titanium disulfide (space group I4̄2d, tetragonal), pressurized to 1.5 GPa by GFN1-xTB (tight binding) (remark: doubtful: it relaxed to a cell whose proportions differ from the given one's by over 8%) → atomic volume 20.5 Å³ per atom; vs measured: TiS2 (C2/m) at ambient pressure: volume = 39.12 Å³/atom (diffraction)
ScAl3N4 (space group Pm-3m), at 4 GPa by DFT-PBE → atomic volume 9.2 Å³ per atom
ordered Ge₀.₄Si₀.₆ (space group R3m, rhombohedral), +3% biaxial strain parallel to (0001) by DFT-PBEsol → atomic volume 22.1 Å³ per atom
hexagonal diamond tin by DFT-r2SCAN → atomic volume 35.3 Å³ per atom; vs measured: Sn (I41/amd): volume = 27.06 Å³/atom (298 K, diffraction)
Ba3ZrHf2O9 (space group P4/mmm) by DFT-PBEsol → atomic volume 14.4 Å³ per atom
SnNiNd (space group Pnma, orthorhombic) by DFT-PBE → atomic volume 21.9 Å³ per atom; vs measured: volume = 21.29 Å³/atom (diffraction)
Mo₂V₂O₁₁ (space group R3̄m, rhombohedral), [0001] axis strained uniaxially by -0.5% by PBE+D3(BJ) → atomic volume 14.0 Å³ per atom
CuRuNb₂ (space group P4/mmm, tetragonal), [001] axis strained uniaxially by -2% by DFT-r2SCAN → atomic volume 15.4 Å³ per atom
NiZr₆Te₂ (space group P6̄2m, hexagonal) by DFT-PBEsol → atomic volume 20.5 Å³ per atom
MgSiAs₂O₈ (space group Amm2, orthorhombic), [010] axis strained uniaxially by +2% by DFT-r2SCAN → atomic volume 11.3 Å³ per atom
NbTiBa₂O₆ (space group P4/mmm, tetragonal) by DFT (LDA) → atomic volume 12.8 Å³ per atom
Ta2TiNbO8 (space group Imm2) by PET-OMat-S (machine-learned potential) → atomic volume 11.8 Å³ per atom
murdochite-type MnNi₆O₈, [110] axis strained uniaxially by -1.5% by MACE-MPA-0 (machine-learned potential) (remark: not the ground state) → atomic volume 10.1 Å³ per atom; vs measured: unstrained MnNi6O8 (Fm-3m): volume = 9.60 Å³/atom (diffraction)
ReNb (space group Cmmm, orthorhombic) by DFT-PBEsol → atomic volume 15.9 Å³ per atom
Os4GeSi3 (space group R3) by MACE-MPA-0 (machine-learned potential) → atomic volume 14.0 Å³ per atom
SC16 gallium arsenide, -3% biaxial strain parallel to (111) by r2SCAN+D3(BJ) → atomic volume 19.9 Å³ per atom; vs measured: unstrained GaAs (F-43m): volume = 22.59 Å³/atom (diffraction)